At the r2SCAN0 level, TiRh (P4/mmm) shows a Ti spin moment of 0.54 μB.

At the r2SCAN0 level, YbCd6 (I23) shows a lattice constant a of 15.647 Å. Experimentally, it has a = 15.638 Å (diffraction).

At the PBEsol level, CeSn3 (Pm-3m) shows a lattice constant a of 4.642 Å. Experimentally, it has a = 4.71 Å (L1_2).

According to optB86b-vdW, Ba2V2Te2O11 (P21/m) has a heat of formation of -2.33 eV per atom.

According to rev-vdW-DF2, ScAlO3 perovskite (Pnma) has a computed band gap of 4.63 eV.

At the r2SCANh level, Na2In2GeS6 (Cc) shows a lattice constant a of 12.147 Å, a b lattice parameter of 7.918 Å, a lattice parameter c of 12.378 Å and a β angle of 108.64 °. In the lab, Na2In2GeS6 (Cc) shows a = 12.165, b = 7.821, c = 12.236 Å (single crystal, 293 K, single-crystal X-ray diffraction, on the paper's own axes).

At the HSE06 level, GdFeO3 (Pnma) shows a lattice constant a of 5.607 Å, a b lattice parameter of 7.670 Å and a lattice parameter c of 5.341 Å. Measurements on GdFeO3 (Pnma) find a = 5.596, b = 7.656, c = 5.335 Å (powder XRD, on the paper's own axes).

At the r2SCAN level, cubic Laves phase TaCo2 shows a cohesive energy per atom of 5.91 eV per atom.

According to PBE0, BaNd2Ti3O10 (P21/m) (remark: it relaxed far from the starting structure; 4f levels left out) has a computed band gap of 4.76 eV.

At the vdW-DF2 level, Na2CdGe2S6 (Cc) shows a heat of formation of -0.75 eV per atom.

At the r2SCAN+U level, cubic UO2 shows a mean atomic volume of 13.8 Å3/atom. When UO2 (Fm-3m) is measured, the volume is 13.63 Å³/atom (diffraction).

According to vdW-DF-cx, MnP-type CrAs has a rigidity modulus μ of the isotropic aggregate of 76.9 GPa, a tensile modulus (isotropic) of 183 GPa, an isotropic Poisson's ratio of 0.192, a C11 of 194 GPa, a C12 of 72.6 GPa and a C13 of 65.2 GPa.